DFT results

| Formula | Space group | Case | Functional | Remark | Volume [Å³/atom] | experiment |
|---|---|---|---|---|---|---|
| PtCu4Ni2 | P-1 | - | HSE06 | - | 12 | - |
| Ga6N3PAs2 | P3m1 | - | r2SCAN | - | 16 | - |
| AlIrNiGa | F-43m | - | PBEsol | - | 13 | - |
| C4H4N8O2 | P21/c | at 4.5 GPa | r2SCAN+D4 | - | 8 | C4H4N8O2 (P21/c) at ambient pressure: volume = 10.03 Å³/atom (153 K, diffraction) |
| PdCuAsO | P4/nmm | - | r2SCAN | - | 17 | - |
| LiLu2FeO6 | R-3 | spins parallel | PBEsol | - | 10 | - |
| Fe2InGa3Se8 | C2 | spins ferromagnetic | PBEsol | - | 24 | - |
| ScInGaAlS6 | R3 | - | r2SCAN | - | 20 | - |
| spinel ZnTi2O4 | - | - | r2SCAN | doubtful: the cells may be in different spin or electronic states, so their differences needn't come from the stated change | 11 | - |
| Ba3Sr2CaPd3Ag3 | C2 | -1% biaxial strain in the (100) plane | r2SCAN+rVV10 | - | 29 | - |
| Ba2LuScAu2Te6 | C2/m | - | PET-OMat-S (machine-learned potential) | - | 32 | - |
| Na5LiSbAs | R3m | - | PBEsol | - | 26 | - |
| SrScAg2Ga2 | P-3m1 | +0.75% uniaxial strain along [0001] | PBEsol | - | 22 | - |
| ordered NiS0.5Se0.5 | P42/mcm | - | r2SCAN | - | 17 | - |
| TiGeSe | P4/nmm | - | BEEF-vdW | - | 17 | - |
| PbMgS2 | P3m1 | at 4 GPa | PET-MAD-S 1.6 (machine-learned potential) | - | 26 | - |
| Hf2Ti4NiSb | Pm | - | HSE06 | - | 18 | - |
| SrPbO3 | Imma | - | MACE-MPA-0 (machine-learned potential) | - | 15 | SrPbO3 (Pnma): volume = 14.54 Å³/atom (diffraction) |
| MnNi2Al4 | R-3m | - | PET-OMat-S (machine-learned potential) | - | 14 | - |
| Cr3C2 | Cmcm | - | SevenNet-l3i5 (machine-learned potential) | - | 9 | Cr3C2 (Pnma): volume = 8.98 Å³/atom (diffraction) |
| Zr4N4AtI3 | Fmm2 | - | r2SCAN+D3(BJ) | - | 25 | - |
| Ba2SrY3Ag3Sn3 | Imm2 | -1% biaxial strain in the (100) plane | PBEsol | - | 28 | - |
| ZrGe3 | Cmcm | - | PBEsol | - | 18 | - |
| Sb2B2N3P | R3m | - | rev-vdW-DF2 | - | 12 | - |